GFN1-xTB (tight binding) predicts that trigonal Ge1 Si2 (space group P3m1) ([0001] axis strained by +2%, remaining dimensions unchanged) has an electron effective mass of 0.33 mₑ.

SevenNet-0 (machine-learned potential) predicts that monoclinic ordered Ta0.5Nb0.5O2 (space group P21/c) has a bulk modulus B of 213 GPa.

As measured, unstrained TiN (Fm-3m) has a volume of 9.49 Å³/atom (diffraction). GFN1-xTB (tight binding) gives delta-TiN (+1% axial strain in the [110] direction) a cell volume per atom of 9.2 Å3/atom.

Measurements on unstrained WB2 (P63/mmc) find a volume of 8.91 Å³/atom (diffraction). PET-MAD-S 1.6 (machine-learned potential) predicts that hP12-WB2 (space group P63/mmc) (+1% biaxial strain in the (10-10) plane) has a cell volume per atom of 9.2 Å3/atom.

GGA-PBE predicts that monoclinic tantalum niobium oxide (TaNbO5) (space group Pm) (biaxially strained by +1% in the (001) plane) (remark: doubtful) has an electron effective mass of 0.44 mₑ.

GGA-PBEsol predicts that rhombohedral Mg1 O1 S1 Sr1 (space group R3m) (8 GPa) has a directional harmonic mean hole mass ⟨1/mh*⟩⁻¹ of 0.613 mₑ.

r²SCAN predicts that hexagonal zinc copper silicide (ZnCuSi) (space group P-62m) (remark: doubtful: it includes the strain energy of another functional's geometry) has an enthalpy of formation of 0.21 eV/atom.

PBE+D3(BJ) gives orthorhombic Br1 S1 Sb1 (space group Pnma) (biaxially strained by +1.2% in the (100) plane) a longest Sb–neighbour distance in the first coordination sphere of 2.953 Å and an out-of-plane strain normal to (100) of -1.014 %.